First-principles data

r²SCAN gives Nb2O6Sn (C2/c, monoclinic) a d_min(Sn–first shell) of 2.158 Å and a first-shell Sn bond distance (max.) of 2.374 Å.
LDA predicts that SbTe5 (P2/m, monoclinic) (+1% (001) biaxial strain) has a frequency of the lowest Γ-point optical mode (negative values denote imaginary frequencies) of 21.61 cm⁻¹.
GGA-PBEsol predicts that Br2CaZn (R-3m, rhombohedral) has a frequency of the lowest Γ-point optical mode (negative values denote imaginary frequencies) of 19.48 cm⁻¹, an average ε∞ of 3.923, an orientationally averaged refractive index in the long-wavelength limit of 1.981 and an optical anisotropy Δn (ne − no) of -0.085.
r²SCAN gives Br7ClSr4 (P-43m, cubic) an average κL at 300 K of 0.986 W/(m K) and an orientation-averaged phonon thermal conductivity at 300 K for isotopically pure material of 0.987 W/(m K).
r2SCAN+rVV10 gives Hf3SSeTe4 (P3m1, trigonal) a single-crystal elastic constant C33 of 34.66 GPa, a single-crystal elastic constant C44 of 11.36 GPa and a Poisson's ratio νH in the Hill approximation of 0.212.
GGA-PBEsol gives SrMgInZn (R3m) (on the lattice of SrMgAgZn) a product of resistivity and electron mean free path in the ab plane of 13.84 10⁻¹⁶ Ω m² and a ρλ along the c-axis of 17.91 10⁻¹⁶ Ω m².
LDA gives Al3Au2In (P-4m2, tetragonal) a DOS near EF (about ±0.2 eV) of 0.284 states/eV per atom.
PET-OMAD-S (machine-learned potential) predicts that Ba2O6SbTl (I4/m, tetragonal) (pressurized to 8 GPa) (remark: without LO-TO splitting) has an ω_max(Γ) of 729 cm⁻¹.
MACE-MPA-0 (machine-learned potential) gives cubic perovskite O3SiSr (pressurized to 10 GPa) an average volume per atom of 9.6 Å³ per atom. In experiments on O3SiSr (C2/c) at ambient pressure, the volume is 14.92 Å³/atom (293 K, diffraction).
r²SCAN gives hexagonal FeInO3 (P63/mmc, hexagonal) (remark: not the ground state) a frequency of the lowest Γ-point optical mode (negative values denote imaginary frequencies) of 78.67 cm⁻¹.
HSE06 predicts that PPdSr (P-6m2, hexagonal) has a calculated bandgap of 0.00 eV.
PET-OMAD-S (machine-learned potential) gives Cd3Mg2S4Se (R3m, rhombohedral) a formation energy of -0.92 eV atom⁻¹.